First-principles data

cubic Tl2RbBiI6 (Fm-3m), with the lattice vectors of Cs2RbBiI6 | PBE0 | computed lowest direct band-gap energy E_dir 4.104 eV
orthorhombic GeSi2O6 (C222) | GLLB-SC | computed lowest direct band-gap energy E_dir 7.845 eV
tetragonal ordered Cd0.5Zn0.5S (P-4m2), +0.5% isotropic strain within the (110) plane | GGA-PBE | computed lowest direct band-gap energy E_dir 1.330 eV
hexagonal AlBNAs (P-6m2), +1% (0001) biaxial strain, out-of-plane dimension fixed | HSE06@PBE | computed lowest direct band-gap energy E_dir 1.347 eV
trigonal ordered Sn0.125Si0.875C (P3m1), under +4.5% shear between [0001] and [1-100] | HSE06@PBE | computed lowest direct band-gap energy E_dir 3.378 eV
Nb4SiTe4, sheet | PBE0@PBE (remark: doubtful: the step to a band edge, which was taken from another method's bands, may not hold here) | computed lowest direct band-gap energy E_dir 0.943 eV
monoclinic MgPb3ZnTe5 (Cm) | HSE06@PBE | computed lowest direct band-gap energy E_dir 0.913 eV
In2PAs (Cm) | HSE | computed lowest direct band-gap energy E_dir 0.871 eV
Sn3BiSb5Te12, sheet | PBE0@PBE | computed lowest direct band-gap energy E_dir 1.574 eV
SnBiSbTe4, sheet | DFT-LDA | computed lowest direct band-gap energy E_dir 0.806 eV
orthorhombic AlB3N4 (Imm2), 4.5 GPa | revPBE+D3 | computed lowest direct band-gap energy E_dir 2.618 eV
Na2TeCl3Br3 (R3m) | HSE03 | computed lowest direct band-gap energy E_dir 2.982 eV
tetragonal K3ZnH5 (I4/mcm), -0.75% isotropic strain within the (100) plane | GGA-PBEsol | computed lowest direct band-gap energy E_dir 3.563 eV
monoclinic In4Ga2P3As3 (Cm), -2.25% [001] uniaxial strain | HSE06@PBE | computed lowest direct band-gap energy E_dir 0.958 eV
rutile-type ZrO2 | GW (G0W0@PBE) | computed lowest direct band-gap energy E_dir 5.198 eV [experiment: ZrO2 (monoclinic, P21/c): smallest direct gap = 5.3 eV (electron energy loss spectroscopy)]
cubic Al3BN4 (P-43m) | HSE06@PBE | computed lowest direct band-gap energy E_dir 4.654 eV
WSSe (P-6m2), at 1.5 GPa | GGA-PBE | computed lowest direct band-gap energy E_dir 1.558 eV [experiment: WSSe (alloy, P63/mmc): optical gap = 1.77 eV (1 layer, micro-photoluminescence peak)]
WMo2S4Se2 (Cm), -1.5% uniaxial strain along [010] | PBE+D3(BJ) | computed lowest direct band-gap energy E_dir 1.521 eV
ScAl3O6 (Cm) | r²SCAN | computed lowest direct band-gap energy E_dir 4.907 eV
double perovskite Sr2ZnWO6 (P2_1/c), -1.5% [010] uniaxial strain | HSE06@PBE | computed lowest direct band-gap energy E_dir 5.081 eV
trigonal ordered SnS0.5Se1.5 (P-3m1), +2% axial strain along [1-100] at fixed cross-section | PBE+D3(BJ) | computed lowest direct band-gap energy E_dir 0.810 eV
tetragonal TiSnSi2O8 (P-4m2), with the lattice vectors of SnSi2GeO8 | SCAN | computed lowest direct band-gap energy E_dir 4.504 eV
GeSb2Se2Te2, sheet, -0.75% uniaxial strain along a shortest lattice vector | rVV10 | computed lowest direct band-gap energy E_dir 0.497 eV
cubic PbS (Fm-3m), with the lattice vectors of PbSe | HSE | computed lowest direct band-gap energy E_dir 1.208 eV [experiment: unstrained PbS (rocksalt, Fm-3m): smallest direct gap = 0.41 eV (300 K, direct)]